In the lab, AlN (P63mc) shows a band gap of 6.2 eV (2H, 300 K). HSE06@PBE gives AlN (aluminum nitride) a calculated smallest valence-to-conduction band gap at the same k-point of 5.391 eV.
PBE predicts that ZnSiO3 (C2/m) has a calculated smallest valence-to-conduction band gap at the same k-point of 2.647 eV.
As measured, bulk In3PAs2 (alloy, F-43m) has a band gap of 0.7 eV (0 K, transmission edge and photoluminescence). HSEsol predicts that the (11-20) surface of In3PAs2 (P3m1) (6.4 Å film) has a calculated smallest valence-to-conduction band gap at the same k-point of 1.354 eV.
r2SCAN predicts that BiCuSeO (P4/nmm, No. 129) has a calculated smallest valence-to-conduction band gap at the same k-point of 0.632 eV.
PBE0@PBE predicts that Al₂Si₂O₇(001) surface (C2/c, No. 15) (8.8 Å thin film) has a calculated smallest valence-to-conduction band gap at the same k-point of 7.249 eV.
HSEsol gives a 2D slab of 1T-Sc₂CCl₂ (3 monolayers) a calculated smallest valence-to-conduction band gap at the same k-point of 1.976 eV.
Experiment gives Si0.2Ge0.8 (hexagonal (lonsdaleite, 2H) random alloy, P63/mmc) a band gap of 0.57 eV (nanostructure, 4 K, photoluminescence). HSE06@PBE predicts that Ge₄Si (C2/m, No. 12) has a calculated smallest valence-to-conduction band gap at the same k-point of 1.464 eV.
HSE06@PBE gives GaAlN₂(100) surface (Pmn2₁, No. 31) (7.9 Å thin film) a calculated smallest valence-to-conduction band gap at the same k-point of 3.338 eV.
When bulk CdZnSe2 (alloy, F-43m) is measured, the band gap is 2.1 eV (experimental value quoted from Adachi's 2009 compilation). HSE06@PBE gives the (11-20) surface of CdZnSe2 (P3m1) (6.3 Å film) a calculated smallest valence-to-conduction band gap at the same k-point of 2.704 eV.
In experiments on bulk GaS (P63/mmc), the smallest direct gap is 2.92 eV (modulated reflectance at room temperature). PBE+D3(BJ) gives a sheet of beta-GaS (P63/mmc) (2 layers) a calculated smallest valence-to-conduction band gap at the same k-point of 2.247 eV.
PBE0 predicts that a 2D slab of InGaSSe (R3m, No. 160) (2 monolayers) has a calculated smallest valence-to-conduction band gap at the same k-point of 2.768 eV.
PW91 gives SnPb₂S₃(100) surface (Immm, No. 71) (8.3 Å thin film) a calculated smallest valence-to-conduction band gap at the same k-point of 1.263 eV.
rVV10 predicts that MgS₂(112̄0) surface (R3̄m, No. 166) (9.8 Å thin film) has a calculated smallest valence-to-conduction band gap at the same k-point of 1.294 eV.
Experimentally, bulk MoSe2 (P63/mmc) has a smallest direct gap of 1.54 eV (spectroscopic ellipsometry). PBE gives a 2D slab of 3R-molybdenum diselenide (R3m, No. 160) (2 monolayers) a calculated smallest valence-to-conduction band gap at the same k-point of 1.294 eV.
As measured, SiO2 (P42/mnm) has an optical gap of 8.75 eV (single crystal, 290 K, optical absorption threshold). PBEsol gives alpha-cristobalite silica (P4₃2₁2, No. 96) a calculated smallest valence-to-conduction band gap at the same k-point of 5.714 eV.
In the lab, AlP (zincblende, F-43m) shows a smallest direct gap of 3.63 eV (at zone centre, extrapolated to 0 K). HSE06@PBE gives wurtzite AlP (P63mc) a calculated smallest valence-to-conduction band gap at the same k-point of 3.155 eV.